First-principles data

According to DFT (r2SCAN), cadmium magnesium telluride (CdMg3Te4) [R3m] has a volume of 34.2 Å³ per atom.

At the MACE-MPA-0 (machine-learned potential) level, sodium lanthanum indium telluride (Na2LaInTe4) [P2/m] shows a volume of 33.2 Å³ per atom.

At the CHGNet 0.3.0 (machine-learned potential) level, ilmenite-type LiNbO3 ((11-20) in-plane biaxial strain of -1%) shows a volume of 11.5 Å³ per atom. When unstrained LiNbO3 (R-3) is measured, the volume is 11.26 Å³/atom (diffraction).

According to MACE-MPA-0+D3(BJ) (machine-learned potential), barium lanthanum titanium oxide (BaLa2TiO6) [R3] has a volume of 16.2 Å³ per atom.

At the SG4 level, LaPdCuGa [R3m] shows a volume of 19.7 Å³ per atom.

At the DFT (r2SCAN) level, Ru4GeSi3 [R3] (at p = 8 GPa) shows a volume of 12.9 Å³ per atom.

According to CAM-B3LYP, calcium lanthanum tantalum oxide (Ca2LaTaO6) [R-3] has a volume of 14.5 Å³ per atom.

According to DFT (r2SCAN), indium bismuth sulfide (InBiS2) [C2/m] (at p = 8 GPa) has a volume of 22.8 Å³ per atom.

At the WC level, Al3NPAs [P3m1] (at p = 8 GPa) shows a volume of 16.3 Å³ per atom.

At the hybrid DFT (HSE06) level, Hg4SiGe3Te4 [P3m1] ((0001) in-plane biaxial strain of -1.5%) shows a volume of 28.8 Å³ per atom.

At the MACE-MPA-0+D3(BJ) (machine-learned potential) level, BaCl2 [P-62m] shows a volume of 29.2 Å³ per atom. In experiments on BaCl2 (Fm-3m), the volume is 32.95 Å³/atom (diffraction).

According to hybrid DFT (HSE06), intermetallic Sc2PdAg [Immm] has a volume of 19.0 Å³ per atom.

At the AM05 level, InPbSb2 [R-3m] shows a volume of 29.4 Å³ per atom.

At the rVV10 level, orthorhombic GeS [Pnma] (+1.6% uniaxial strain along [001]) shows a volume of 22.3 Å³ per atom. Experimentally, unstrained GeS (Pnma) has a volume of 20.48 Å³/atom (diffraction).

At the rSCAN level, intermetallic Cu2Au [Immm] shows a volume of 13.6 Å³ per atom.

At the HISS level, NaCuZnSnSe4 [I-4] shows a volume of 25.7 Å³ per atom.

According to MACE-MPA-0 (machine-learned potential), black orthorhombic CsPbI3 ((001) in-plane biaxial strain of -1%) has a volume of 48.1 Å³ per atom. In the lab, unstrained CsPbI3 (Pnma) shows a volume of 44.39 Å³/atom (293 K, diffraction).

At the BEEF-vdW level, hcp Rb shows a volume of 94.4 Å³ per atom. Experimentally, Rb (Im-3m) has a volume of 88.14 Å³/atom (77 K, diffraction).

According to SOGGA, Sc2SeO [R-3m] has a volume of 14.8 Å³ per atom.

At the MACE-MPA-0 (machine-learned potential) level, intermetallic ZrFeRhGa [F-43m] shows a volume of 15.1 Å³ per atom.

At the PET-OMat-S+D3(BJ) (machine-learned potential) level, rock-salt CaO [Fm-3m] (-2% biaxial strain in the (110) plane) shows a volume of 13.4 Å³ per atom. Measurements on unstrained CaO (Fm-3m) find a volume of 13.91 Å³/atom (diffraction).

According to PET-OMat-S (machine-learned potential), MgBe2ZnSe4 [P-42m] has a volume of 21.1 Å³ per atom.

At the HSEsol level, intermetallic PtNi5 [P-6m2] ((0001) in-plane biaxial strain of -0.75%) (remark: doubtful) shows a volume of 11.8 Å³ per atom.

According to DFT-PBEsol, intermetallic In3AuBi4 [I-42m] has a volume of 36.3 Å³ per atom.